ScInGaNiO6 (R3) by mBEEF -> electronic density of states near the Fermi level (within about 0.2 eV) 0.442 states/eV per atom, spin polarization near EF 100 %, largest local spin magnetic moment μ_spin 0.993 Bohr magnetons
SrZnSi2O6 (R-3, No. 148) by PBEsol -> frequency of the lowest Γ-point optical mode (negative values denote imaginary frequencies) 97.23 1/cm, mean clamped-ion dielectric constant 3.107, orientationally averaged refractive index in the long-wavelength limit 1.763, birefringence n∥ − n⊥ relative to the optic axis -0.059
rocksalt CsCl by WC -> bulk modulus B0 14 GPa [expt.: CsCl (CsCl structure, Pm-3m): bulk modulus = 17.12 GPa (Murnaghan fit to 45 kbar, piston displacement compression)]
Ti3Ru (Fm-3m) by PBEsol -> magnetization M 0.41 μB per atom
Cr3VAl4 (P4/mmm, No. 123) by PET-OMat-S (machine-learned potential) -> formation energy -0.03 eV per atom
Ba3Sb2P (P-62m) by HSE06 -> computed minimum direct band gap 1.294 eV
Sr2V2O7 (C2/m, No. 12) by PBEsol -> V/N 16.3 Å³/atom [expt.: Sr2V2O7 (P41): volume = 14.50 Å³/atom (diffraction)]
BAl2P2As (P3m1, No. 156) by r2SCAN-L -> V/N 18.2 Å³/atom
CoPd (R-3m, No. 166), P = 12 GPa by LDA -> orbital moment of the most magnetic element 0.106 Bohr magnetons
double perovskite Cs2NaYBr6, +1.6% equibiaxial strain in (001) by PBEsol (remark: without LO-TO splitting) -> ω_max(Γ) 205 1/cm
Ti4InCN2 (P-6m2), on the lattice of Ti4AlCN2 by r2SCAN -> electronic density of states near the Fermi level (within about 0.2 eV) 0.425 states/eV per atom
Pb4Zn4Se2Te3S3 (Pm, No. 6), keeping the Pb4Sn4Se2Te3S3 lattice by r2SCANh (remark: doubtful: a control may not isolate what it is meant to, or may not be quite as described) -> computed energy gap 1.22 eV
TaNbAu8Ag2 (P4/mmm), +1.5% uniaxial strain along [001], other dimensions held by r2SCAN -> electronic density of states near the Fermi level (within about 0.4 eV) 0.448 states/eV per atom
In4Ga3P3As4 (R3m, No. 160), P = 1.5 GPa by HSE06 -> a 4.094 Å, c-axis lattice parameter 70.50 Å, density 5.165 g/cm^3, mean NN distance 2.467 Å, shortest As nearest-neighbour distance 2.433 Å, maximum distance from As to its first-shell neighbors 2.625 Å
Pt4S5Te3 (Pm, No. 6) by r2SCAN+D3(BJ) -> shortest Te nearest-neighbour distance 2.626 Å, maximum distance from Te to its first-shell neighbors 2.646 Å
ZrAg3 (P4/nmm, No. 129) by r2SCAN -> V/N 18.8 Å³/atom
delafossite CuAlO2 (R-3m), +2% uniaxial strain along [0001] by HSE06 -> computed energy gap 3.28 eV
Y2Sb2Te3 (R-3m, No. 166) by HISS -> computed energy gap 0.00 eV
AgAu3Sb (C2/c, No. 15) by PBEsol (remark: without LO-TO splitting) -> ω_max(Γ) 140 1/cm
Mo2Co3Al (Cmmm, No. 65), P = 6 GPa by vdW-DF2 -> electronic density of states near the Fermi level (within about 0.2 eV) 0.863 states/eV per atom
TiSe2 (R-3m, No. 166) by r2SCAN+rVV10 -> density 5.082 g/cm^3, mean NN distance 2.551 Å, a 3.543 Å, c-axis lattice parameter 37.12 Å, ⟨d⟩ from the Ti site to its 6 NNs 2.552 Å [expt.: TiSe2 (hexagonal, P-3m1): density = 5.26 g/cm³]
InAsS4 (I-4, No. 82) by HISS+SOC -> computed energy gap 3.73 eV
Ba6MgHg (I4/mmm, No. 139) by vdW-DF-C09 -> frequency of the lowest Γ-point optical mode (negative values denote imaginary frequencies) 33.82 1/cm
Cd2SnZn2Te5 (Cc, No. 9) by PBEsol -> electron band mass 0.25 m₀